compound  symmetry  system  method  remark  result  experiment
Cd7STe6  R-3m  -  LDA  doubtful  density of states within about 0.4 eV of the Fermi level 0.395 states/eV per atom  -
CdZn2S3  Cc  -  BEEF-vdW  -  volume 22 Å³ per atom  -
WTaCu2  P-6m2  -  r2SCAN  -  density 13.98 g/cm³; mean distance to the nearest neighbour 2.722 Å; lattice constant a 2.722 Å; lattice constant c 9.108 Å; mean distance from the W site to its 12 nearest neighbours 2.728 Å  -
NbCo4Al  F-43m  ε_[001] = -0.75%, uniaxial  r2SCAN  -  density of states within about 0.2 eV of the Fermi level 1.167 states/eV per atom; energy relative to the unstrained cell 0.465 meV/atom; uniaxial stress, positive in tension -1.683 GPa  -
VTi2Se6  R-3  on the lattice of SnTi2Se6  rVV10  -  net moment 0.1 μB per atom  -
PdAuSn  I4mm  -  HISS  -  volume 18 Å³ per atom  -
GaAl2BP4  R3m  -  PET-OMat-S (machine-learned potential)  without LO-TO splitting  top optical phonon 715 cm⁻¹  -
BaCaBiTaO6  Cm  -  r²SCAN+rVV10  -  energy of formation -2.8 eV per atom  -
Sr2SI2  P-3m1  -  rVV10  -  bulk modulus 22 GPa  -
TiTaWGa  F-43m  -  r2SCAN  doubtful  mean Fermi velocity 1.893 10⁵ m/s  -
Sn2Zn2Se3Te  Cm  -  PET-OMAD-S (machine-learned potential)  -  bulk modulus 37 GPa  -
FeNi4  Immm  -1.5% biaxial strain in the (100) plane  r2SCAN  -  volume 11 Å³ per atom  -
IrRuCuAl  F-43m  -  PBEsol  -  bulk modulus 243 GPa  -
FePSe  Pmn2_1  -  PBEsol  -  net moment 0.2 μB per atom  -
WNi2  Cmcm  -  PBEsol  without LO-TO splitting  top optical phonon 277 cm⁻¹  -
HfZr2TiO8  I-42m  +1% biaxial strain in the (001) plane  SevenNet-l3i5 (machine-learned potential)  -  energy relative to the unstrained cell 3.146 meV/atom; mean in-plane stress, positive in tension 4.422 GPa  -
Zr3Ti3Ge2As  P-62m  +1% biaxial strain in the (0001) plane  PET-MAD-S 1.6 (machine-learned potential)  -  lowest optical phonon at the zone centre (negative if imaginary) 114.6 cm⁻¹  -
TlAlPAs  Cm  -  HSE06  -  theoretical band gap 0.9 eV  -
SrSi2-type barium disilicide  -  -  PBEsol  -  volume 25 Å³ per atom  BaSi2 (P-3m1): volume = 25.20 Å³/atom (diffraction)
Ca2AuAs  R3m  -  LDA  -  volume 26 Å³ per atom  -
Hf2N2O  I4/mmm  -  PBEsol  doubtful: two programs disagree under PBEsol  mean lattice thermal conductivity at 300 K 25.17 W/(m K); lattice thermal conductivity along the c axis at 300 K 16.54 W/(m K); mean lattice thermal conductivity at 300 K with a single isotope of each element 25.28 W/(m K); birefringence (extraordinary less ordinary index) -0.445  -
Zn4SSe3  Cm  -1.5% biaxial (001) strain at constant perpendicular cell length  B1WC  -  theoretical band gap 2.5 eV  -
CuInTe2  I-42d  -1% uniaxial strain along [100]  PET-OMAD-S (machine-learned potential)  without LO-TO splitting  top optical phonon 183 cm⁻¹  -
BaSrBiSbO6  Cm  -  rev-vdW-DF2  -  energy of formation -2.3 eV per atom  -